r²SCAN + SOC predicts that NH4NbO(C2O4)2·4H2O (P21/m) has a r2SCAN+SOC band gap of 3.89 eV. r²SCAN + SOC predicts that HgTe$_{3}$Zn$_{2}$ (Cc) has a r2SCAN+SOC band gap of 0.74 eV. r²SCAN + SOC predicts that Sr6Sc2Al4O15 (C2) has a r2SCAN+SOC band gap of 4.81 eV. r²SCAN + SOC predicts that AuLaMgTe$_{3}$ (P2$_{1}$/m) has a r2SCAN+SOC band gap of 0.13 eV. r²SCAN + SOC gives Cl$_{6}$CsLaNa$_{2}$ (R3) a r2SCAN+SOC band gap of 4.87 eV. r²SCAN + SOC gives Se$_{2}$Te (R-3m) a r2SCAN+SOC band gap of 0.12 eV. r²SCAN + SOC predicts that As$_{2}$OSeSr$_{5}$ (Cmc2$_{1}$) has a r2SCAN+SOC band gap of 1.36 eV. r²SCAN + SOC predicts that FMo$_{2}$O$_{7}$Sc (P2/c) has a r2SCAN+SOC band gap of 2.95 eV. r²SCAN + SOC gives Li$_{8}$P$_{2}$Se (Immm) a r2SCAN+SOC band gap of 1.93 eV. r²SCAN + SOC predicts that InSe$_{3}$Y (P2$_{1}$/m) has a r2SCAN+SOC band gap of 1.51 eV. r²SCAN + SOC gives CuLuSSe (P3m1) a r2SCAN+SOC band gap of 1.48 eV. r²SCAN + SOC predicts that Na3CuSnSe4 (P21/c) has a r2SCAN+SOC band gap of 1.09 eV. In experiments on Na3CuSnSe4 (phase not stated), the band gap is 2.07 eV (single crystal). r²SCAN + SOC gives C26H29HgNO3 (P1) a r2SCAN+SOC band gap of 3.05 eV. r²SCAN + SOC gives F$_{8}$Na$_{2}$TlY (Pmmm) a r2SCAN+SOC band gap of 3.59 eV. r²SCAN + SOC predicts that C2H4CdN8O2 (P-1) has a r2SCAN+SOC band gap of 3.95 eV. r²SCAN + SOC predicts that C3H6O2 (P21/c) has a r2SCAN+SOC band gap of 5.49 eV. r²SCAN + SOC predicts that SrMgSe2 (R-3m) has a r2SCAN+SOC band gap of 2.70 eV. r²SCAN + SOC predicts that HIOSr (C2/m) has a r2SCAN+SOC band gap of 4.35 eV. r²SCAN + SOC gives AgAuS (P2$_{1}$/m) a r2SCAN+SOC band gap of 0.36 eV. r²SCAN + SOC predicts that Al2TiO5 (Cmc21) has a r2SCAN+SOC band gap of 3.73 eV. r²SCAN + SOC predicts that LiAgIn2Te4 (I-42m) has a r2SCAN+SOC band gap of 0.68 eV. r²SCAN + SOC predicts that Rb3Y3TiS8 (R-3m) has a r2SCAN+SOC band gap of 1.50 eV. r²SCAN + SOC predicts that PbTe (I4/mmm) has a r2SCAN+SOC band gap of 0.00 eV. Measurements on PbTe (rock salt, Fm-3m) find a band gap of 0.19 eV (4 K, earlier experiment). r²SCAN + SOC gives Ga2Al2As2O9 (Pbam) a r2SCAN+SOC band gap of 4.08 eV. r²SCAN + SOC gives HfO$_{6}$SnTi (P4$_{2}$nm) a r2SCAN+SOC band gap of 2.48 eV. r²SCAN + SOC predicts that Au$_{2}$La$_{4}$O$_{9}$ (Pbcn) has a r2SCAN+SOC band gap of 2.42 eV. r²SCAN + SOC predicts that Zr2I3Cl3 (P-62m) has a r2SCAN+SOC band gap of 0.34 eV. r²SCAN + SOC predicts that Cs$_{2}$GeLi$_{2}$S$_{4}$ (P-1) has a r2SCAN+SOC band gap of 2.99 eV. r²SCAN + SOC predicts that full-Heusler Na$_{2}$SbTl has a r2SCAN+SOC band gap of 0.30 eV. r²SCAN + SOC gives BH$_{5}$P$_{2}$ (P1) a r2SCAN+SOC band gap of 3.30 eV. r²SCAN + SOC gives wurtzite GaSb (P63mc) a r2SCAN+SOC band gap of 0.22 eV. In the lab, GaSb (P63mc) shows a band gap of 0.84 eV (nanostructure, monochromated valence EELS onset). r²SCAN + SOC predicts that Pb2InBr5 (P21/c) has a r2SCAN+SOC band gap of 2.24 eV.